Calculations on rubidium indium iodide (RbIn4I5) (I4/m, no. 87) (+2.25% biaxial strain in the (001) plane, other dimensions held) with PBE0+SOC (remark: without LO-TO splitting) yield an ω_max(Γ) of 98 cm^-1.
Calculations on NiAs-type SnCu (+1.5% shear strain between [0001] and [11-20]) with DFT (r2SCAN) yield a frequency of the lowest Γ-point optical mode (negative values denote imaginary frequencies) of 105.2 cm^-1.
Calculations on Mo3RuCN (C2) with optB88-vdW yield a calculated VBM–CBM gap of 0.00 eV.
Calculations on zinc molybdenum nitride (ZnMoN2) (P63/mmc, no. 194) (+1% biaxial strain in the (0001) plane) with SevenNet-0 (machine-learned potential) yield an energy relative to the unstrained structure of 2.901 meV per atom and a direction-averaged in-plane stress σip (positive for tension) of 4.593 GPa.
With PET-OMAD-S (machine-learned potential), we obtain for Al2 As2 In3 N1 P2 (Cm, no. 8) a bulk modulus B0 of 74 GPa.
With r²SCAN+rVV10, we obtain for cesium gold copper arsenide (Cs4AuCuAs2) (C2/m, no. 12) (-0.75% uniaxial strain along [100]) a calculated VBM–CBM gap of 1.03 eV.
Calculations on barium silicide (BaSi2) (P6/mmm, no. 191) (+1% uniaxial strain along [11-20]) with MACE-MPA-0 (machine-learned potential) (remark: without LO-TO splitting) yield an ω_max(Γ) of 303 cm^-1. In experiments on BaSi2 (orthorhombic, Pnma), the highest zone-centre phonon is 486 cm⁻¹ (film, Raman microscopy).
Calculations on Al2 As3 In2 N1 (P3m1, no. 156) with DFT (r2SCAN) yield a ΔHf of -0.30 eV atom⁻¹.
With MACE-MPA-0 (machine-learned potential), we obtain for MnPb2 intermetallic (I4/mcm, no. 140) (+3% shear strain between [110] and [001]) an energy relative to the unstrained structure of 1.031 meV per atom and a shear stress component of 0.452 GPa.
Calculations on Nb2W5 (R-3m) (-0.5% biaxial strain in the (0001) plane) with PET-MAD-S 1.6 (machine-learned potential) (remark: without LO-TO splitting) yield an ω_max(Γ) of 207 cm^-1.
With DFT (PBEsol), we obtain for ordered AlAs0.75Sb0.25 (P3m1, no. 156) a ΔHf of -0.32 eV atom⁻¹.
Calculations on antifluorite K2S with GW (G₀W₀@LDA) yield a calculated Eg^dir of 4.318 eV.